First-principles data

We ran r2SCAN+rVV10 on AgHg2InSe3S [Cm] and found that its V/N is 27.3 Å³/atom.
We ran PBEsol on rhombohedral AlB4As5 [R3m] and found that its V/N is 15.2 Å³/atom.
When monoclinic LaSb2 [P21/c] is calculated with PBEsol, the V/N is 29.3 Å³/atom.
When monoclinic Cd2Si2PSbAs2 [C2] is calculated with r2SCAN, the V/N is 24.7 Å³/atom.
When orthorhombic AgCu [Pmma] is calculated with PBEsol, the V/N is 14.1 Å³/atom.
We ran PBEsol on trigonal ordered Cd0.125Zn0.875Te [P3m1] and found that its V/N is 28.7 Å³/atom.
When Cs2ZnCl2F3 [Cmmm] is calculated with SevenNet-l3i5 (machine-learned potential), the V/N is 24.5 Å³/atom.
We ran PBEsol on Ca2Cu4Te3Se [Cm] (at 6 GPa) and found that its V/N is 20.1 Å³/atom.
When trigonal TiSnSeTe3 [P3m1] is calculated with LDA, the V/N is 25.5 Å³/atom.
We ran LDA on monoclinic SiC3O8 [C2] and found that its V/N is 8.3 Å³/atom.
We ran r2SCAN on SiGe [C2/m] and found that its V/N is 21.3 Å³/atom.
In experiments on unstrained PtGe (Pnma), the volume is 16.08 Å³/atom (diffraction). When orthorhombic PtGe ((001) in-plane biaxial strain of -1.5%) is calculated with PBEsol, the V/N is 16.0 Å³/atom.
When Pt2RhAl [P4/mmm] is calculated with r2SCAN, the V/N is 14.3 Å³/atom.
We ran LDA on tetragonal LuNi2B2C [I4/mmm] (+1% [001] uniaxial strain) and found that its V/N is 10.0 Å³/atom.
When orthorhombic Cd3Hg2S4Te [Imm2] is calculated with Stillinger-Weber (force field), the V/N is 26.5 Å³/atom.
We ran MACE-MPA-0 (machine-learned potential) on orthorhombic RbO [Cmce] and found that its V/N is 23.5 Å³/atom.
When cubic Sc3GaO [Pm-3m] is calculated with WC, the V/N is 15.9 Å³/atom.
As measured, KAs4O6Cl (P6/mmm) has a volume of 17.68 Å³/atom (diffraction). When lucabindiite (KAs4O6Cl) is calculated with PET-MAD-S 1.6 (machine-learned potential), the V/N is 17.8 Å³/atom.
We ran r2SCAN on rhombohedral ZrSn3S7Se [R3m] and found that its V/N is 24.3 Å³/atom.
We ran TM on tetragonal SrCu2O2 [I41/amd] (+1% [001] uniaxial strain) and found that its V/N is 14.3 Å³/atom.
We ran HSE12s+SOC on trigonal Co2SnGe2 [P-3m1] and found that its V/N is 14.9 Å³/atom.
When rhombohedral Sc2YAl2N5 [R3m] is calculated with LDA, the V/N is 10.4 Å³/atom.
In experiments on BaSnO3 (Pm-3m), the volume is 13.87 Å³/atom (diffraction). We ran vdW-DF3-opt1 on cubic BaSnO3 and found that its V/N is 14.0 Å³/atom.
When Si2GeSn [Cm] (-1% uniaxial strain along [010]) is calculated with GFN1-xTB (tight binding), the V/N is 24.2 Å³/atom.